high quartz (silica) | DFT-PBE | calculated band gap: 5.46 eV [measured: SiO2 (phase not stated): band gap 9.0 eV (300 K)]
RuCo3 (space group R-3m, no. 166), (0001) plane strained biaxially by -3% | DFT-PBE | calculated band gap: 0.00 eV
TiSnS4, 2D sheet, +1.5% uniaxial strain along the shortest lattice vector | DFT-PBE | calculated band gap: 0.17 eV
AgBiO2 (space group R-3m, no. 166) | AM05 | calculated band gap: 0.00 eV
HfSnO4 (space group Cmmm, no. 65), uniaxially strained by -2.4% along [001] | GW (G₀W₀@PBE) | calculated band gap: 4.13 eV
ordered Hg0.5Zn0.5S (space group P3m1, no. 156), ordered, space group P3m1, 25% unlike pairs | HSE06@PBE | calculated band gap: 1.24 eV
BiF3 (space group P63/mmc) | HSE06@PBE | calculated band gap: 6.64 eV
yttrium bismuthide (YBi) (space group Fm-3m, no. 225), using the YSb cell parameters | DFT-PBE | calculated band gap: 0.00 eV [measured: unstrained YBi (Fm-3m): band gap 0 eV (metallic, no gap)]